formula	symmetry	method	result	experiment
SrLa2IrO6	P21/c	r2SCAN	Bader partial charge averaged over Sr sites 1.56 e; Bader partial charge averaged over La sites 2.13 e; Bader partial charge averaged over Ir sites 1.74 e; Bader partial charge averaged over O sites -1.26 e	-
tetragonal Ti3TaRu2	P4/mmm	r2SCAN	Im ε_inter at ħω = 0.5 eV 60; Im ε_inter at ħω = 0.75 eV 33; Im ε_inter at ħω = 1 eV 28; Im ε_inter at ħω = 1.25 eV 29; Im ε_inter at ħω = 1.5 eV 29; Im ε_inter at ħω = 2 eV 34	-
monoclinic BiGaZrO5	C2/c	r2SCAN	atomic volume 13.7 Å3/atom	-
monoclinic MnInIBr2	P2_1/m	r2SCAN+U+rVV10	atomic volume 34.7 Å3/atom	-
orthorhombic Co5Ga2As	Pbam	r2SCAN	electronic density of states at the Fermi level N(EF) 0.43 per eV per atom	-
orthorhombic La3Si5	Cmcm	r2SCAN	La 5d PDOS per atom integrated over occupied states 2.3; occupied La 5d band centre relative to EF -2.74 eV; La 4f PDOS per atom integrated over occupied states 0.2; occupied La 4f band centre relative to EF -1.75 eV; Si 3p PDOS per atom integrated over occupied states 2.7; occupied Si 3p band centre relative to EF -3.50 eV	-
hexagonal Zr2CuZn3	P6_3/mmc	r2SCAN	N_4d(EF) of Zr in states/(eV·Zr atom) 0.81; N_3d(EF) of Cu in states/(eV·Cu atom) 0.13; N_3d(EF) of Zn in states/(eV·Zn atom) 0.013	-
Na2HfGeTe4	P2/m	r2SCAN+rVV10	electron effective mass along the b axis 0.18 m_0; electron effective mass at 2° from [101] 0.85 m_0; effective electron mass m*e (∥ [10−1]) 21 m_0	-
triclinic Sr2Co3O8	P-1	HSE06	theoretical E_gap 2.57 eV	-
monoclinic La3Ir4Al7	C2/m	r2SCAN	elastic stiffness constant C46 5.5 GPa	-
CuGaSe2	P3m1	r2SCAN	copper electric field gradient (Vzz) 5.60 ×10²¹ V/m²; quadrupole asymmetry parameter for copper 0.00; absolute value of the nuclear quadrupole coupling constant of copper 29.8 MHz; Cu NQR frequency ν_NQR (highest line) 14.9 MHz; gallium electric field gradient (Vzz) -6.91 ×10²¹ V/m²; quadrupole asymmetry parameter for gallium 0.00	-
triclinic Lu4(Te4O10)(SO4)4	P-1	r2SCAN	atomic volume 14.6 Å3/atom	volume 14.28 Å³/atom (100 K, diffraction)
tetragonal Rb3Ca2Br2Cl5	I4/mmm	r2SCAN+rVV10 shifted to the HSE06 gap	threshold energy for direct absorption of 1 per micrometer 5.96 eV; theoretical blueshift of the absorption onset from the bandgap 0.07 eV; threshold energy for direct absorption of 10 per micrometer 6.69 eV; direct optical absorption coefficient α at λ = 589 nm 0.00 per μm; ideal solar cell efficiency η (thickness L = 0.5 μm, direct absorption) 0.0 %	-
tetragonal V2FeCo	P4/mmm	r2SCAN	Js 0.30 T; spin polarization at the Fermi level -11 %	-
CuRhO3	Cmmm	r2SCAN	shortest Cu–O distance 1.82 angstrom; shortest Rh–O distance 1.97 angstrom	-
monoclinic AuSb3S	P2_1/m	r2SCAN+rVV10	Im ε_inter at ħω = 3 eV 14; Im ε_inter at ħω = 5 eV 5.1	-